Calculated properties

crystal & symmetry & system & functional & volume [Å³ per atom] & observed \\
\hline
RbCrS2 & R3m & -2% biaxial strain in the (10-10) plane & HSE06 hybrid DFT & 21.0 & - \\
MgCN$_2$ & R-3m, No. 166 & ε_[0001] = -0.5%, uniaxial & DFT (PBEsol) & 10.8 & - \\
K$_3$Rh$_3$TeSe$_5$ & Cm, No. 8 & - & r2SCAN meta-GGA & 23.7 & - \\
foordite SnNb$_2$O$_6$ & - & - & DFT (PBEsol) & 12.9 & volume 12.87 Å³/atom (diffraction) \\
ZnCd$_5$S$_4$Se$_2$ & Cm, No. 8 & - & r2SCAN meta-GGA & 25.5 & - \\
Ta$_2$V$_2$CN & P3m1, No. 156 & - & WC & 12.1 & - \\
CuHg$_2$GaS$_4$ & I-42m, No. 121 & - & r2SCAN+D3(BJ)+SOC & 21.6 & - \\
Cd$_4$SSe$_3$ & Pm, No. 6 & - & HSE06 hybrid DFT & 28.1 & - \\
Be$_4$CdSSe$_4$ & Imm2, No. 44 & - & DFT (PBEsol) & 18.2 & - \\
Li$_2$YO$_6$I & R-3, No. 148 & at 12 GPa & mBEEF & 10.6 & - \\
Pt2Mo-type MoNi$_2$ & - & -4.5% equibiaxial strain in (001) & r2SCAN+rVV10 & 11.4 & - \\
wurtzite GaP & - & ε_[11-20] = +1.6%, uniaxial & DFT (PBEsol) & 20.2 & unstrained GaP (F-43m): volume 20.24 Å³/atom (diffraction) \\